## Na2CdSiS2Se2 (space group Fmm2)
DFT-PBEsol results
formation energy per atom: -0.79 eV atom⁻¹

## Ag2Cl6Zr (space group R-3, No. 148)
DFT (LDA) results
volume: 22.4 Å³ per atom

## β-Sn (space group I41/amd, No. 141), -2% biaxial strain in the (110) plane
DFT-r2SCAN results
remark: without LO-TO splitting
ω_max(Γ): 131 cm^-1
measured: unstrained Sn (beta-Sn, body-centred tetragonal, I41/amd): highest zone-centre phonon = 125.1 cm⁻¹ (300 K, Raman scattering)

## Cd3MgS2Te2 (space group P3m1, No. 156), at 6 GPa
DFT-PBEsol results
lowest zone-centre optic mode frequency (negative when imaginary): 12.12 cm^-1